Computed values

Sc3Pt2 (space group P-3m1) was studied in PBEsol, where its calculated energy gap equals 0.00 eV. Within rev-vdW-DF2, trigonal ZrSeTe (space group P-3m1, #164) is found to have a calculated energy gap of 0.00 eV. Within SCAN+rVV10, orthorhombic V2RuPt (space group Pmmm, #47) (2/2 SL) is found to have a calculated energy gap of 0.00 eV. Within PBEsol+DMFT, tetragonal FeCo4 (space group I4/m, #87) is found to have a calculated energy gap of 0.00 eV. monoclinic AuMnS2 (space group P2/c, #13) was studied in r2SCAN, where its calculated energy gap equals 0.00 eV. Within rSCAN, CuCNSe (space group P63mc) is found to have a calculated energy gap of 2.09 eV. A-type Lu2O3 (space group P-3m1) was studied in r2SCAN+SOC, where its calculated energy gap equals 4.54 eV. Experimentally, Lu2O3 (Ia-3) has a band gap of 5.5 eV (optical edge). monoclinic Sb2As5P5 (space group Pm, #6) (1/1 SL) was studied in HSE06, where its calculated energy gap equals 0.00 eV. Within vdW-DF, η-Fe2C is found to have a calculated energy gap of 0.00 eV. orthorhombic ordered In0.5Ga0.5P (space group Cmmm, #65) (3/3 SL) was studied in PBEsol, where its calculated energy gap equals 1.08 eV. Experiment gives In0.5Ga0.5P (phase not stated) a band gap of 1.83 eV (p-type). Within PBEsol+DMFT, CrB-type VB is found to have a calculated energy gap of 0.00 eV. In the lab, VB (Cmcm) shows a band gap of 0 eV (metallic, no gap). Within HSE06, Sc2AsSb (space group R-3m) is found to have a calculated energy gap of 0.00 eV.